Calculated properties

| Formula | Space group | System | Method | Remark | Result | experimental value |
|---|---|---|---|---|---|---|
| Bi6 Ca4 O13 | Pm, monoclinic | Ca-site Ba (BaCa), substitution level 1/8 | HSE06 hybrid DFT | - | theoretical widest gap in the density of states around EF 3.157 eV; theoretical HOMO-LUMO energy gap ΔEHL 3.157 eV | undoped Bi6 Ca4 O13 (Amm2): band gap 2.82 eV (powder, diffuse reflectance) |
| Al1 Ga1 Mg3 N4 | Cc, monoclinic | - | MN12-SX | - | theoretical widest gap in the density of states around EF 3.513 eV; theoretical HOMO-LUMO energy gap ΔEHL 3.513 eV | - |
| Cs2 S2 Se1 | Cmc2_1, orthorhombic | - | DFT (PBEsol) | - | theoretical widest gap in the density of states around EF 1.062 eV; theoretical HOMO-LUMO energy gap ΔEHL 1.062 eV | - |
| F4 Ir1 O2 Rb2 | C2/m, monoclinic | O-site Se (SeO), substitution level 1/8 | r²SCAN+rVV10 | doubtful: the run may have ended in a false, metastable or unconverged electronic or spin state | theoretical widest gap in the density of states around EF 0.467 eV; theoretical HOMO-LUMO energy gap ΔEHL 0.193 eV | - |
| K2PbSSe | P-1 | neutral S-on-Se antisite, 30-atom cell | DFT (PBEsol) | doubtful: it relaxed to a cell whose proportions differ from the given one's by over 8% | theoretical widest gap in the density of states around EF 1.199 eV; theoretical HOMO-LUMO energy gap ΔEHL 1.199 eV | - |
| AlOCl | - | neutral Cl vacancy in a sheet, 24-atom cell | HSE06 hybrid DFT | doubtful | theoretical widest gap in the density of states around EF 2.285 eV | - |
| ilmenite NiTiO3 | - | Ti-site W (WTi), substitution level 1/8 | r2SCAN meta-GGA | not the ground state; doubtful | theoretical widest gap in the density of states around EF 1.512 eV; theoretical HOMO-LUMO energy gap ΔEHL 0.093 eV | - |
| Mg1 Te3 Zn2 | Cmc2_1, orthorhombic | neutral Zn on the Mg site (ZnMg), calculated in a cell of 24 atoms | DD-r²SCANH | - | theoretical widest gap in the density of states around EF 2.531 eV; theoretical HOMO-LUMO energy gap ΔEHL 2.531 eV | - |